Simulation summary

vdW-DF2 run on LaAl in Cmcm finished: volume = 28 A^3/atom
r2SCAN+D4 run on chalcopyrite CuAlSe2 finished: volume = 21 A^3/atom [measured: volume 21.54 Å³/atom (diffraction)]
BEEF-vdW run on D024 TiPd3 in No. 194 finished: volume = 15 A^3/atom [measured: TiPd3 (Pm-3m): volume 13.94 Å³/atom (diffraction)]
r2SCAN+rVV10 run on WOCl4 in No. 79 finished: volume = 23 A^3/atom [measured: volume 23.94 Å³/atom (diffraction)]
PBEsol run on CrB-type ZrNi finished: volume = 16 A^3/atom [measured: volume 16.65 Å³/atom (diffraction)]
r2SCAN run on NaYTe4O10 in No. 133 finished: volume = 17 A^3/atom [measured: volume 16.82 Å³/atom (298 K, diffraction)]
revPBE run on B2 ScRu finished: volume = 17 A^3/atom [measured: volume 16.43 Å³/atom (diffraction)]
optB86b-vdW run on Tl2TeBr6 in P4/mnc finished: volume = 33 A^3/atom [measured: volume 33.10 Å³/atom (diffraction)]